tetragonal SnCa$_{3}$Se$_{4}$ (P4/mmm) | DFT-PBEsol | Hill shear modulus 31.82 GPa | modulus of elasticity (Hill average) 79.55 GPa | elastic stiffness c11 96.64 GPa | elastic stiffness c12 46.16 GPa | elastic stiffness c13 17.56 GPa
monoclinic Sn$_{2}$NbTe$_{6}$ (C2/m) | DFT-HSE06 | DOS within ~0.2 eV of E$_{F}$ 0.523 states/eV per atom
MnCo2InN (P4/mmm) | DFT (LDA) (remark: doubtful: it includes the strain energy of another functional's geometry) | ΔH$_{f}$ -0.2 eV atom⁻¹
Zn3Al2S5Se (R3), +3% biaxial strain in the (0001) plane | revPBE0 | calculated VBM–CBM gap 3.9 eV
plutonium(III) bromide (PuBr$_{3}$), two-dimensional crystal | DFT-PBEsol | ΔH$_{f}$ -1.8 eV atom⁻¹
EuCrSb3 (Pbcm) | PBE+U | net spin moment 1.0 μ_B/atom
beta-silver gallate | rSCAN | calculated minimum vertical band gap 0.749 eV [measured: band gap = 2.18 eV (β, cristobalite structure)]
Co7Ni2Cu (P3m1) | EAM (force field) | elastic stiffness c44 59.35 GPa | polycrystalline Poisson's ratio ν (Hill average) 0.329 | longitudinal sound speed in the polycrystalline material 5.469 km s⁻¹ | transverse acoustic velocity v$_{T}$ in polycrystalline form 2.764 km s⁻¹ | Debye temperature derived from elastic moduli 412.9 K
monoclinic diindium selenide (In$_{2}$Se) (C2/m) | DFT-HSE06 | DOS within ~0.2 eV of E$_{F}$ 0.170 states/eV per atom
h-boron nitride (P6$_{3}$/mmc), [1$\bar{1}$00] axis strained uniaxially by +0.5% | r2SCAN+rVV10 | a-axis lattice constant 2.510 Å | c lattice constant 6.534 Å | mass density 2.319 g cm⁻³ | average nearest-neighbor distance 1.446 Å | shortest N–X distance (X in the first shell) 1.446 Å | maximum first-shell N–neighbour separation r$_{max}$ 1.450 Å [measured: unstrained BN (P63/mmc): a = 2.504, c = 6.66 Å; unstrained BN (hexagonal (h-BN), P63/mmc): density = 2.18 g/cm³]
tetragonal tantalum monophosphide (TaP) (I4$_{1}$md), [110] axis strained uniaxially by -0.8% | PET-OMAD-S (machine-learned potential) | E$_{strain}$ 1.064 meV atom⁻¹ | stress along the uniaxial loading direction (positive for tension) -2.885 GPa
tetragonal GaIn$_{2}$PtZr$_{4}$ (I4/mmm) | DFT-r2SCAN | a-axis lattice constant 4.380 Å | c lattice constant 33.65 Å | mass density 8.840 g cm⁻³ | average nearest-neighbor distance 2.995 Å
cubic CdSr$_{2}$SeO$_{6}$ (Fm$\bar{3}$m) | BEEF-vdW | lowest optical phonon frequency at Γ (imaginary shown as negative) -168.3 cm-1
monoclinic SnSrBaS$_{4}$ (P2$_{1}$/m) | DFT-HSE06 | mass density 3.879 g cm⁻³ | average nearest-neighbor distance 2.569 Å | a-axis lattice constant 7.082 Å | b 6.993 Å | c lattice constant 8.561 Å | conventional unit cell angle β 107.6 degrees
TaCo (Pmma) | DFT-r2SCAN | volume 14 Å^3/atom
cubic Co$_{3}$Ge (Fm$\bar{3}$m) | DFT-HSE06 | net spin moment 1.1 μ_B/atom
tetragonal Ni$_{2}$HfSi$_{2}$ (I4/mmm), [110] axis strained uniaxially by -1% | SG4 | volume 13 Å^3/atom
C6H2F4O2 (P21/c) | r2SCAN+rVV10 | CBM effective mass 0.60 m_e
Ba2Co3P3 (Immm) | DFT-r2SCAN | volume 21 Å^3/atom
anticotunnite dimagnesium germanide, +0.8% isotropic strain within the (001) plane | CHGNet 0.3.0 (machine-learned potential) | volume 21 Å^3/atom
LiZrPdAl (P4/nmm) | HSEsol | calculated VBM–CBM gap 0.0 eV
monoclinic Sn$_{4}$CuCo$_{2}$Ni (C2/m), in the NiAu$_{2}$CuSn$_{4}$ lattice | SG4 | DOS within ~0.2 eV of E$_{F}$ 0.777 states/eV per atom
triclinic C$_{4}$H$_{20}$Cl$_{6}$Ir$_{2}$O$_{6}$ (P$\bar{1}$), -1.6% isotropic strain within the (001) plane | SevenNet-0+D3(BJ) (machine-learned potential) | volume 11 Å^3/atom
Ge2Si2C (Imm2), -3.6% biaxial strain in the (100) plane | GFN1-xTB (tight binding) | volume 18 Å^3/atom
Ba2FeNbO6 (P4/mmm), P4/mmm order with 67% unlike pairs | PET-OMat-S (machine-learned potential) | E − E(Fm$\bar{3}$m ordering) 18.30 meV atom⁻¹
orthorhombic NiTaGe (Pnma) | OFR2 | volume 14 Å^3/atom
orthorhombic TiCs$_{2}$Br$_{4}$I$_{2}$ (Immm) | DFT-r2SCAN (remark: doubtful) | CBM effective mass 2.11 m_e
rhombohedral rubidium lead trichloride (RbPbCl$_{3}$) (R$\bar{3}$), +0.8% isotropic strain within the (11$\bar{2}$0) plane | DFT-PBEsol | volume 36 Å^3/atom
trigonal GaAlN$_{2}$ (P3m1), P3m1 atomic arrangement with 12% mixed pairs | DFT-PBEsol | ΔH$_{f}$ -1.1 eV atom⁻¹
tetragonal PtTi$_{2}$SiGe (I4/m) | r2SCAN+SOC | volume 15 Å^3/atom
cubic InCu$_{6}$O$_{8}$ (Fm$\bar{3}$m) | DFT (LDA) | DOS within ~0.4 eV of E$_{F}$ 0.455 states/eV per atom
In5Ga3Te4Se4 (P3m1), -1.5% biaxial strain in the (0001) plane | r2SCANh | calculated VBM–CBM gap 1.0 eV